Simulation summary

- Ag4Y3LaO4 (I4mm), under biaxial strain of +2% in the (100) plane: SCAN D(E) averaged from about 0.4 eV below to about 0.4 eV above EF 0.205 states/eV per atom
- Al2MnB2 (P4/mbm): r²SCAN bulk modulus B 173 GPa
- CoIr2Zr (P4/mmm), under biaxial strain of -3.6% in the (100) plane: GGA-PBEsol (remark: doubtful: the average over energy may be far from the value at the Fermi level itself, and can even change the other way) D(E) averaged from about 0.2 eV below to about 0.2 eV above EF 0.851 states/eV per atom
- cadmium metasilicate (CdSiO3) (R-3), same cell size and shape as ZnSiO3: MS1 computed bandgap energy 4.1 eV [experimental value: unstrained CdSiO3 (P21/c): band gap = 5.1 eV (powder, 10 K, synchrotron UV-VUV luminescence excitation edge)]
- TaScBa2O6 (Pmm2): MACE-MPA-0+D3(BJ) (machine-learned potential) heat of formation -3.4 eV atom⁻¹
- L12 uranium trialuminide, +2.25% strain along [001], no Poisson relaxation: TM (remark: not the ground state) net magnetization 0.6 μB/atom
- B20 CoGe (P213), -0.75% biaxial strain in the (111) plane: GGA-PBEsol ΔE vs. the undeformed cell 1.591 meV atom⁻¹, avg. in-plane stress (+ = tension) -2.641 GPa
- V2WSi6 (C222), -1% uniaxial strain along [001]: r²SCAN first-shell W bond distance (max.) 2.664 Å, average transverse strain 0.211 %
- PtSn2VSe8 (P3m1), uniaxial strain ε = +1.6% along [0001]: LDA net magnetization 0.1 μB/atom
- ScInGe2O7 (C2), 33% unlike-species pairs, C2 ordering: r²SCAN cell volume per atom 13 A^3/atom
- Co8WTiTa2 (P-4m2), external pressure of 4 GPa: MACE-MPA-0 (machine-learned potential) cell volume per atom 12 A^3/atom
- CdI2-type zirconium ditelluride, uniaxial strain ε = +1.6% along [1-100]: MN15-L D(E) averaged from about 0.2 eV below to about 0.2 eV above EF 0.242 states/eV per atom, mean carrier speed at the Fermi energy 3.909 10⁵ m/s
- TiCdCu2Te4 (I-42m): HSE06 computed lowest direct band-gap energy E_dir 1.355 eV
- Pb2Zn2S3Se (R3m): HSE06 computed bandgap energy 0.5 eV
- Y2CN2O2 (P6_3/mmc): GGA-PBEsol heat of formation -2.3 eV atom⁻¹
- Ni3PdSc4 (R-3m): r²SCAN lattice parameter a 4.513 Å, c lattice constant 22.11 Å, crystal density 5.906 g/cc, mean distance to the closest neighbouring atom 2.710 Å, shortest center-to-vertex distance in the Ni coordination polyhedron 2.696 Å, first-shell Ni bond distance (max.) 3.192 Å